Calculated properties

## Mo1 Nb1 (Pm-3m, No. 221)
rSCAN results
volume: 16.6 Å³ per atom

## SrAl2HfO6 (Imm2)
r2SCAN results
volume: 10.3 Å³ per atom

## Au2 Cu1 Ge3 (P-3m1, No. 164), -0.75% biaxial strain parallel to (0001)
MACE-MPA-0 (machine-learned potential) results
volume: 18.7 Å³ per atom

## orthorhombic tridymite (SiO2) (C222_1, No. 20)
PBEsol results
volume: 15.4 Å³ per atom
lab value: volume 15.08 Å³/atom (diffraction)

## InGaAl2N4 (P-42m)
LDA results
volume: 11.6 Å³ per atom

## Ag1 Ge1 Y1 (P-62m, No. 189), uniaxially strained by -3% along [11-20]
PET-OMat-S (machine-learned potential) results
volume: 20.7 Å³ per atom

## LaYAl2O6 (I-42m), -0.8% uniaxial strain along [100]
PET-OMat-S (machine-learned potential) results
volume: 10.7 Å³ per atom

## S7 Te1 W4 (P3m1, No. 156), uniaxially strained by -3% along [11-20]
GFN1-xTB (tight binding) results
volume: 16.9 Å³ per atom